Calculated properties

r2SCAN meta-GGA gives KZrS2 in R-3m a density of 3.59 g/cm³, an energy above competing phases of 2 meV/atom, a cohesive energy of 4.86 eV/atom and a states at Fermi level of 0.41 per eV per atom.
r2SCAN meta-GGA gives Ca3MgSn2O8 in C2/c a shear modulus of 53 GPa and a Young's modulus of 139 GPa.
r2SCAN meta-GGA predicts that YCu6Al6 (010) in Immm has a surface energy of 1.6 J/m².
DFT (PBEsol) predicts that Hf3Ta2Ge3 (0001) in P63/mcm has a surface energy of 2.2 J/m².
r2SCAN+rVV10 gives CsBiCdTe3 in Cmcm a formation energy of -0.7 eV per atom.
HSE06 with spin-orbit coupling where it matters, over all directions gives BiMgO3 in R3 a mean electron effective mass of 1.09 electron masses.
r2SCAN meta-GGA gives the (112) surface of Mg3Pd3Zn2 in Immm a work function of 4.0 eV.
r2SCAN meta-GGA gives HoFe2Si2 in I4/mmm a formation energy of -0.6 eV per atom.
r2SCAN+rVV10 predicts that the (11-22) surface of Th2ReAl3 in P63/mmc has a work function of 3.7 eV.
r2SCAN, with faces that a learned potential relaxed and DFT didn't gives ZnGeTeO6 in P312 a formation energy of a 5 nm particle, from slabs that a learned potential relaxed and DFT didn't of -1.322 eV per atom.
r2SCAN+D4 gives PtTe2 in R-3m (nonmagnetic calculation) a volume of 27 Å³ per atom. In the lab, PtTe2 (P-3m1) shows a volume of 24.43 Å³/atom (diffraction).
r2SCAN+U gives the (100) surface of Ca2CrO4 in Pna21 an adsorption energy of H on an anion of -0.87 eV.